DFT results

OFR2 gives MgSb4O8 in P-1 (on the lattice of MgBi4O8) a calculated band gap of 1.46 eV.

PBEsol predicts that Ni2In3 in P-3m1 (+2% (11-20) biaxial strain) has a calculated band gap of 0.00 eV.

MS2 gives NaBaAs in F-43m a calculated band gap of 1.35 eV.

PBEsol+DMFT gives L12 Ni3Al (+1.6% (001) biaxial strain) a calculated band gap of 0.00 eV. Measurements on unstrained Ni3Al (Cu3Au type, Pm-3m) find a band gap of 0 eV (a metal, no gap).

GW (G0W0 from r2SCAN) predicts that In2AlGaAs2Sb2 in Pm (-1.5% biaxial strain in the (001) plane) has a calculated band gap of 0.56 eV.

HSE06 gives NaAlI4 in I-4 a calculated band gap of 4.80 eV.

r2SCAN gives double perovskite Ba2ScSbO6 (+2.25% (001) biaxial strain) a calculated band gap of 3.88 eV. As measured, unstrained Ba2ScSbO6 (Fm-3m) has a band gap of 4.2 eV (powder, diffuse reflectance).

PBEsol+DMFT gives NiPtAu2 in P2/m a calculated band gap of 0.00 eV.

HSE06 predicts that TaNbGe2Si2 in C2/m has a calculated band gap of 0.00 eV.

SCAN gives cubic Laves phase TiCr2 (uniaxially strained by +1% along [111]) a calculated band gap of 0.00 eV.

PBEsol+DMFT gives Nb2CrCN2 in Pm a calculated band gap of 0.00 eV.

BLYP+D3(BJ) gives Cs2K2Cd4AsP3 in Cm (at 1 GPa) a calculated band gap of 0.26 eV.

HISS+SOC predicts that K2Ca2SbBi in P4mm has a calculated band gap of 1.60 eV.

HSE06 gives MgGa2SnN4 in Pmm2 a calculated band gap of 1.69 eV.

r2SCAN gives BeO in P42/mnm (+4.5% biaxial strain in the (110) plane) a calculated band gap of 7.21 eV. As measured, unstrained BeO (P63mc) has a band gap of 10.6 eV.

HSE06 predicts that ScNaO2 in R-3m has a calculated band gap of 3.30 eV.

MS2 gives La2LiZnSi2 in P-6m2 (with the lattice vectors of La2CuZnSi2) a calculated band gap of 0.00 eV.

HSE12s predicts that CaBeZnTe3 in P3m1 has a calculated band gap of 2.32 eV.

optB88-vdW gives Zr3Cu4Ga2 in P-62m a calculated band gap of 0.00 eV.

WC gives ordered Ta2Mo0.5W2.5 in P4/mmm a calculated band gap of 0.00 eV.

HSE06 gives Ti3GeO8 in C222 a calculated band gap of 3.95 eV.

rVV10 gives OsC4O4 in Ibam a calculated band gap of 2.16 eV.

GW (G0W0 from HSE06) gives GaAlNP in Cc a calculated band gap of 2.69 eV.

HISS gives InGeI2Br in Cm a calculated band gap of 2.28 eV.